Relaxed structures from a DFT study of B on Nb's site in Nb2O5 (C2/c)

They can include metastable forms and reference structures, such as a clean host or a free molecule. Learned potentials proposed many of the starting structures, and made any amorphous part.

A periodic cell (BNb19O50, charge +1, net moment 1 μB), relaxed in DD-RSH-CAM with forces of up to 0.20 eV/Å left:
70
Lattice="6.3972 -7.3394 0.0298 -7.8231 -2.4465 5.3619 -4.9713 -7.3394 -5.4214" pbc="T T T"
Nb -0.702 -13.482 -4.056
Nb -3.525 -10.995 -4.132
O -5.382 -6.67 -3.688
O -1.742 -10.054 -3.455
O -1.737 -14.985 -3.362
B -4.136 -6.189 -3.187
O -4.266 -9.525 -2.863
O 2.21 -12.14 -2.791
O -0.839 -7.565 -2.66
O -0.845 -12.4 -2.646
O -7.19 -10.027 -2.65
O -3.279 -11.821 -2.13
O -3.5 -6.942 -2.134
O 3.199 -9.505 -2.04
Nb -1.349 -6.029 -1.474
Nb -4.116 -13.287 -1.424
Nb 2.231 -11.005 -1.354
Nb -1.362 -10.896 -1.439
O 0.43 -10.34 -1.403
Nb -4.266 -8.586 -1.384
Nb -7.883 -8.549 -1.43
O -5.989 -12.943 -1.291
O -6.112 -8.007 -1.307
Nb 2.231 -6.079 -1.327
O 0.409 -5.481 -1.29
O -2.488 -9.419 -0.77
O -2.559 -14.359 -0.683
O -8.836 -11.885 -0.712
O -2.412 -4.547 -0.713
O 3.98 -6.988 -0.645
O -4.958 -10.102 -0.165
O -4.886 -5.134 -0.162
O 1.479 -2.615 -0.154
O 1.506 -7.572 -0.095
O -7.851 -14.446 0.046
O -1.475 -11.91 -0.017
O -1.529 -7.084 -0.008
O -8.019 -9.551 0.062
O -1.439 -2.151 0.074
O -3.972 -12.599 0.617
O -3.974 -7.671 0.619
O -3.943 -2.761 0.598
O -10.656 -9.996 0.671
O 2.422 -5.164 0.661
O -11.087 -8.799 0.839
Nb -2.14 -8.512 1.242
Nb -8.425 -11.071 1.268
Nb -4.851 -11.007 1.344
O -0.353 -9.162 1.278
Nb 1.45 -8.573 1.349
O -6.711 -6.705 1.255
Nb -8.533 -6.107 1.281
Nb -4.929 -6.149 1.294
O -0.357 -4.264 1.312
Nb -2.166 -3.685 1.294
O -6.711 -11.663 1.382
O -3.181 -10.066 1.933
O -3.134 -5.191 2.001
O -9.281 -7.519 2.112
O -5.652 -4.608 2.485
O -5.626 -9.541 2.582
O 0.769 -7.081 2.629
O -2.18 -7.558 2.734
O -8.526 -4.994 2.685
O -4.641 -6.994 3.332
O -4.687 -2.12 3.321
Nb -5.681 -3.647 3.94
Nb -2.822 -10.969 3.995
O -1.057 -10.305 4.002
Nb -2.844 -6.094 4.012

A periodic cell (BNb19O50), relaxed in DD-RSH-CAM with forces of up to 0.27 eV/Å left:
70
Lattice="6.3972 -7.3394 0.0298 -7.8231 -2.4465 5.3619 -4.9713 -7.3394 -5.4214" pbc="T T T"
Nb -0.654 -13.504 -4.055
Nb -3.543 -11.012 -4.142
O -5.338 -6.705 -3.742
O -1.771 -10.066 -3.455
O -1.732 -14.984 -3.373
B -4.003 -6.275 -3.348
O 2.279 -12.197 -2.857
O -4.28 -9.534 -2.857
O -0.824 -12.415 -2.646
O -7.193 -10.016 -2.642
O -0.84 -7.557 -2.626
O -3.45 -6.976 -2.152
O -3.277 -11.829 -2.123
O 3.175 -9.532 -2.059
Nb -1.359 -10.892 -1.459
Nb -4.12 -13.283 -1.408
Nb 2.236 -11.082 -1.423
O 0.446 -10.376 -1.446
Nb -4.258 -8.571 -1.393
Nb -7.874 -8.522 -1.427
Nb -1.364 -6.037 -1.441
O -5.997 -12.93 -1.286
O -6.098 -7.974 -1.331
Nb 2.22 -6.074 -1.305
O 0.404 -5.491 -1.262
O -2.479 -9.413 -0.775
O -2.543 -14.326 -0.673
O -8.839 -11.894 -0.719
O -2.436 -4.552 -0.708
O 3.97 -6.988 -0.639
O -4.956 -10.078 -0.156
O -4.891 -5.125 -0.162
O 1.441 -2.68 -0.184
O 1.496 -7.578 -0.085
O -1.469 -11.881 -0.021
O -1.542 -7.079 0.019
O -7.851 -14.45 0.054
O -7.962 -9.496 0.06
O -1.468 -2.159 0.052
O -3.994 -12.59 0.624
O -10.482 -10.179 0.635
O -3.982 -7.646 0.639
O -3.956 -2.754 0.616
O 2.416 -5.173 0.665
O -10.917 -8.842 0.861
O -6.781 -11.59 1.316
Nb -8.576 -10.998 1.252
Nb -4.96 -11.014 1.336
O -0.369 -9.154 1.288
Nb -2.177 -8.53 1.274
O -6.713 -6.672 1.255
Nb -8.544 -6.084 1.271
Nb -4.939 -6.111 1.325
O -0.384 -4.267 1.316
Nb -2.186 -3.666 1.301
Nb 1.44 -8.587 1.357
O -3.21 -10.05 1.951
O -3.132 -5.186 2.007
O -9.218 -7.466 2.174
O -5.64 -9.545 2.603
O 0.769 -7.079 2.647
O -5.629 -4.604 2.555
O -8.523 -4.95 2.669
O -2.183 -7.557 2.751
O -4.642 -7 3.345
O -4.693 -2.098 3.345
Nb -2.853 -10.97 3.971
O -1.092 -10.282 4.017
Nb -2.857 -6.078 4.029
Nb -5.719 -3.588 4.009

A periodic cell (BNb19O50, charge -1, net moment 1 μB), relaxed in DD-RSH-CAM with forces of up to 0.51 eV/Å left:
70
Lattice="6.3972 -7.3394 0.0298 -7.8231 -2.4465 5.3619 -4.9713 -7.3394 -5.4214" pbc="T T T"
O 1.171 -14.112 -4.25
Nb -0.648 -13.485 -4.098
Nb -3.507 -11.007 -4.074
O -1.724 -10.1 -3.429
O -1.68 -14.976 -3.35
O 2.127 -11.849 -2.786
O -4.173 -9.534 -2.822
O -0.704 -12.473 -2.646
O -7.133 -10.038 -2.586
O -0.821 -7.594 -2.646
O -3.254 -11.919 -2.06
O 3.21 -9.422 -1.991
O -3.235 -7.056 -1.816
Nb -1.38 -10.943 -1.391
Nb -7.835 -8.536 -1.408
Nb -1.528 -6.104 -1.421
Nb -4.162 -13.37 -1.336
O -6.011 -12.901 -1.291
Nb 2.192 -11.018 -1.34
O 0.354 -10.324 -1.311
Nb -4.205 -8.534 -1.342
O -6.066 -7.945 -1.345
Nb 2.131 -6.072 -1.291
O 0.359 -5.546 -1.286
O -2.525 -14.382 -0.652
O -8.848 -11.869 -0.692
O -2.44 -9.465 -0.677
O -2.429 -4.554 -0.655
O 3.975 -6.992 -0.644
O -4.932 -10.069 -0.106
O 1.519 -7.587 -0.064
O -4.904 -5.148 -0.11
O 1.472 -2.721 -0.147
O -5.061 -15.251 -0.04
O -1.452 -11.977 0.023
O -7.874 -14.396 0.066
O -7.963 -9.534 0.077
O -1.446 -7.07 0.128
O -1.448 -2.17 0.118
O -10.781 -10.003 0.493
B -11.78 -9.086 0.576
O -3.964 -12.586 0.672
O -3.961 -7.677 0.706
O 2.476 -5.209 0.711
O -3.914 -2.727 0.763
Nb -8.464 -11.059 1.278
Nb -2.117 -8.527 1.3
O -6.722 -6.745 1.308
Nb -8.564 -6.155 1.339
Nb -2.148 -3.681 1.342
O -6.741 -11.638 1.383
Nb -4.87 -10.998 1.389
O -0.335 -9.186 1.357
Nb 1.464 -8.582 1.404
Nb -4.96 -6.151 1.352
O -0.343 -4.271 1.365
O -3.171 -10.08 1.977
O -3.12 -5.197 2.035
O -9.322 -7.567 2.145
O -5.642 -9.53 2.603
O -5.626 -4.635 2.56
O 0.779 -7.091 2.663
O -8.548 -5.057 2.74
O -2.178 -7.576 2.8
O -4.652 -6.991 3.38
O -4.657 -2.115 3.35
O -1.088 -10.356 3.936
Nb -2.895 -10.987 4.024
Nb -2.875 -6.073 4.013
Nb -5.704 -3.616 4.014

A periodic cell (BNb19O50, charge -2), relaxed in DD-RSH-CAM with forces of up to 0.57 eV/Å left:
70
Lattice="6.3972 -7.3394 0.0298 -7.8231 -2.4465 5.3619 -4.9713 -7.3394 -5.4214" pbc="T T T"
B 2.051 -12.664 -4.205
O 1.151 -13.694 -4.131
Nb -0.738 -13.463 -4.109
Nb -3.525 -11.033 -4.041
O -1.675 -15 -3.415
O -1.711 -10.145 -3.423
O 2.168 -11.915 -3.003
O -4.169 -9.546 -2.841
O -7.134 -10.027 -2.694
O -0.771 -12.499 -2.618
O -0.753 -7.616 -2.631
O -3.236 -11.955 -1.992
O 3.17 -9.491 -2.017
O -3.196 -7.065 -1.854
O -6.002 -12.801 -1.417
Nb -1.463 -11.023 -1.395
Nb 2.178 -11.017 -1.399
O 0.409 -10.423 -1.422
Nb -7.804 -8.534 -1.419
Nb -4.207 -8.519 -1.362
O -6.016 -7.906 -1.435
Nb -1.481 -6.144 -1.438
Nb 2.172 -6.078 -1.329
O 0.405 -5.543 -1.319
Nb -4.26 -13.516 -1.236
O -8.743 -11.931 -0.839
O -2.408 -9.478 -0.707
O 3.997 -7.01 -0.676
O -2.441 -4.57 -0.747
O -2.433 -14.388 -0.64
O -4.881 -5.155 -0.183
O -4.897 -10.013 -0.123
O 1.518 -7.592 -0.073
O 1.49 -2.771 -0.122
O -7.914 -14.35 0.038
O -7.759 -9.527 0.022
O -5.082 -14.787 0.064
O -1.376 -11.948 0.078
O -1.406 -7.066 0.108
O -1.449 -2.173 0.058
O -10.144 -10.337 0.446
O -3.95 -2.777 0.598
O -3.881 -12.514 0.678
O -3.923 -7.662 0.684
O 2.476 -5.233 0.693
O -6.706 -11.653 1.239
Nb -8.606 -11.042 1.241
Nb -4.968 -11.022 1.336
O -0.323 -9.198 1.313
Nb -2.154 -8.561 1.282
O -6.697 -6.737 1.281
Nb -8.543 -6.152 1.319
Nb -4.952 -6.091 1.346
O -0.351 -4.295 1.313
Nb -2.148 -3.689 1.263
Nb 1.458 -8.605 1.373
O -3.09 -5.218 1.945
O -3.127 -10.073 2.007
O -9.285 -7.565 2.116
O -5.629 -9.568 2.585
O -5.553 -4.661 2.576
O 0.795 -7.154 2.692
O -8.511 -5.047 2.743
O -2.119 -7.604 2.77
O -4.634 -7.04 3.317
O -4.614 -2.13 3.325
Nb -2.815 -10.968 3.973
Nb -2.833 -6.08 3.959
O -1.024 -10.351 4.055
Nb -5.625 -3.598 4.088

A periodic cell (BNb19O50, charge -1, net moment 1 μB), relaxed in DD-RSH-CAM with forces of up to 0.49 eV/Å left:
70
Lattice="6.3972 -7.3394 0.0298 -7.8231 -2.4465 5.3619 -4.9713 -7.3394 -5.4214" pbc="T T T"
Nb -0.82 -13.453 -4.106
Nb -3.521 -10.963 -4.092
O 1.081 -13.806 -4.029
B 1.957 -12.803 -3.937
O -1.697 -14.989 -3.408
O -1.708 -10.129 -3.435
O 2.113 -11.978 -2.867
O -4.169 -9.507 -2.884
O -7.127 -10.013 -2.686
O -0.799 -12.46 -2.626
O -0.758 -7.607 -2.638
O -3.254 -11.891 -2.078
O 3.18 -9.5 -2.037
O -3.201 -7.05 -1.862
Nb -4.124 -13.347 -1.364
O -5.951 -12.891 -1.354
Nb -1.359 -10.936 -1.41
O 0.444 -10.352 -1.371
Nb -7.79 -8.535 -1.437
Nb -4.198 -8.509 -1.379
O -6.016 -7.902 -1.42
Nb -1.464 -6.147 -1.44
Nb 2.175 -6.09 -1.354
Nb 2.234 -10.974 -1.295
O 0.408 -5.541 -1.336
O -8.727 -11.944 -0.845
O -2.478 -14.374 -0.675
O -2.402 -9.458 -0.741
O 3.991 -7.013 -0.682
O -2.429 -4.556 -0.724
O -4.879 -10.049 -0.153
O -4.881 -5.144 -0.15
O 1.478 -2.752 -0.191
O 1.519 -7.588 -0.084
O -7.88 -14.389 0.045
O -1.433 -11.941 0.014
O -7.766 -9.509 0.019
O -1.439 -2.175 0.042
O -1.408 -7.061 0.102
O -5.081 -14.965 0.33
O -10.147 -10.333 0.425
O -3.941 -12.608 0.63
O -3.94 -2.772 0.594
O -3.921 -7.674 0.674
O 2.462 -5.209 0.675
O -6.712 -11.65 1.225
Nb -8.608 -11.012 1.216
Nb -4.979 -11.034 1.317
O -0.334 -9.204 1.294
Nb -2.178 -8.562 1.281
O -6.702 -6.735 1.266
Nb -8.541 -6.152 1.304
O -0.333 -4.285 1.321
Nb -2.125 -3.697 1.277
Nb 1.423 -8.59 1.37
Nb -4.952 -6.102 1.357
O -3.135 -10.082 1.985
O -3.062 -5.217 1.956
O -9.297 -7.545 2.115
O -5.633 -9.574 2.555
O -5.545 -4.655 2.558
O 0.797 -7.128 2.656
O -8.514 -5.022 2.705
O -2.114 -7.618 2.774
O -4.622 -7.045 3.318
O -4.617 -2.115 3.304
Nb -2.797 -10.956 3.969
O -1.013 -10.321 4.044
Nb -2.81 -6.102 3.977
Nb -5.615 -3.586 4.056

A periodic cell (BNb19O50, charge +3, atomic moments summing to 0.9 μB), relaxed in r2SCAN with forces of up to 0.70 eV/Å left:
70
Lattice="6.3972 -7.3394 0.0298 -7.8231 -2.4465 5.3619 -4.9713 -7.3394 -5.4214" pbc="T T T"
Nb -3.55 -11.023 -4.168
Nb -0.68 -13.493 -4.091
O -5.269 -6.719 -3.699
O -1.717 -15.031 -3.408
O -1.747 -10.09 -3.45
O -4.288 -9.485 -2.975
O 2.08 -12.076 -2.765
B -4.37 -6.11 -2.849
O -0.801 -12.438 -2.584
O -7.103 -10.07 -2.56
O -0.807 -7.657 -2.53
O -3.28 -11.772 -2.128
O -3.485 -6.849 -2.067
O 3.19 -9.444 -2.032
Nb -1.344 -10.843 -1.495
Nb -4.166 -13.249 -1.444
O 0.391 -10.157 -1.358
Nb -4.298 -8.647 -1.38
Nb -7.82 -8.527 -1.447
Nb -1.432 -6.114 -1.395
Nb 2.132 -6.075 -1.377
O 0.317 -5.367 -1.409
O -6.029 -12.79 -1.334
Nb 2.199 -10.901 -1.262
O -6.062 -7.825 -1.316
O -2.538 -14.335 -0.753
O -2.467 -9.378 -0.787
O -8.892 -11.824 -0.707
O 3.966 -6.976 -0.676
O -2.437 -4.53 -0.748
O -5.01 -10.157 -0.263
O 1.428 -7.587 -0.185
O -4.985 -5.17 -0.228
O 1.422 -2.59 -0.211
O -7.797 -14.414 0.118
O -1.468 -11.885 0.08
O -7.865 -9.526 0.129
O -1.447 -7.045 0.148
O -1.404 -2.156 0.166
O -4.027 -12.706 0.617
O -3.947 -7.739 0.633
O 2.448 -5.212 0.65
O -3.947 -2.805 0.635
O -10.338 -9.712 0.734
O -10.376 -8.43 0.795
Nb -8.442 -6.013 1.156
Nb -8.381 -11.068 1.272
Nb -4.897 -11.064 1.327
O -0.359 -9.321 1.293
Nb -2.138 -8.585 1.324
O -6.761 -6.899 1.265
Nb -4.949 -6.202 1.268
O -0.349 -4.437 1.31
Nb -2.13 -3.722 1.321
O -6.702 -11.847 1.385
Nb 1.403 -8.55 1.358
O -9.49 -7.808 1.773
O -3.16 -10.172 1.933
O -3.19 -5.24 1.977
O -5.771 -4.609 2.359
O -5.696 -9.54 2.468
O 0.69 -7.094 2.57
O -2.162 -7.608 2.849
O -8.572 -5.196 2.781
O -4.678 -6.962 3.347
O -4.659 -2.096 3.336
Nb -5.701 -3.655 3.864
Nb -2.818 -10.965 4.026
O -1.066 -10.2 4.003
Nb -2.875 -6.065 4.021
